Calculated properties

According to r2SCAN+rVV10, Ta₃SiTe₆ [Pnma, orthorhombic] has a bulk modulus of 41 GPa.

At the r2SCAN meta-GGA level, Li₃Mg₁₃Al₁₃As₄Se₈S₂₀ [P4̄2m, tetragonal] shows a bulk modulus of 51 GPa.

At the r2SCAN meta-GGA level, KLiTa₄Te₃ [P4/mmm, tetragonal] shows a bulk modulus of 36 GPa.

At the r2SCAN+rVV10 level, Sc₂Mg₂Ru [I4/mmm, tetragonal] shows a bulk modulus of 66 GPa.

According to r2SCAN+U, Ba₅V₅O₁₄ [P3̄m1, trigonal] has a bulk modulus of 98 GPa.

According to r2SCAN meta-GGA, HfMo₆S₈ [R3̄, rhombohedral] has a bulk modulus of 116 GPa.

According to r2SCAN+rVV10, Y₅ZnSb₃ [P6₃/mcm, hexagonal] has a bulk modulus of 72 GPa.

According to r2SCAN meta-GGA, CsNbBAsO₆ [Pna2₁, orthorhombic] has a bulk modulus of 50 GPa.

According to r2SCAN+U+rVV10, andradite (Ca₃Fe₂Si₃O₁₂) has a bulk modulus of 160 GPa. In the lab, it shows a bulk modulus of 159 GPa (garnet, 300 K, natural sample, K' fixed at 4, high-pressure compression).

According to r2SCAN+rVV10, LiSr2Zn2As3 [P63/mmc] has a bulk modulus of 56 GPa.

According to r2SCAN meta-GGA, Y₄Te₅ [I4/m, tetragonal] has a bulk modulus of 49 GPa.

According to r2SCAN+U, Ni2ThO4 [P4/nmm] has a bulk modulus of 172 GPa.

According to r2SCAN+rVV10, GaAl₃Ge₄As₄O₂₄ [Cmm2, orthorhombic] has a bulk modulus of 251 GPa.

At the DFT (PBEsol) level, Ba₄IrPb₁₂ [Im3̄m, cubic] shows a bulk modulus of 45 GPa.

According to r2SCAN meta-GGA, TaNb₅HgBi [Cmcm, orthorhombic] has a bulk modulus of 117 GPa.

According to r2SCAN meta-GGA, ScTaRu₂ [Fm3̄m, cubic] has a bulk modulus of 220 GPa.

At the r2SCAN meta-GGA level, RhPO4 [Pnma] shows a bulk modulus of 142 GPa.

According to r2SCAN meta-GGA, CsNb₆O₅(BO₃)₂ [P3̄m1, trigonal] has a bulk modulus of 66 GPa.

According to r2SCAN+rVV10, Na3SbO [Cm] has a bulk modulus of 26 GPa.

According to r2SCAN+rVV10, NaLiBi₂Te₂Se₂ [R3̄m, rhombohedral] has a bulk modulus of 37 GPa.

At the r2SCAN meta-GGA level, Y₅Ge₄Te [Pmmn, orthorhombic] shows a bulk modulus of 74 GPa.

At the r2SCAN meta-GGA level, LuInZr2N2 [P63/mmc] shows a bulk modulus of 155 GPa.

According to r2SCAN meta-GGA, Y9Hf2N13 [P4/mmm] has a bulk modulus of 162 GPa.

At the r2SCAN meta-GGA level, magnesium aluminum oxide (MgAl₂O₄) [Imma, orthorhombic] shows a bulk modulus of 211 GPa. In the lab, MgAl2O4 (spinel, Fd-3m) shows a bulk modulus of 192 GPa (single crystal, 300 K, high-pressure single-crystal X-ray diffraction).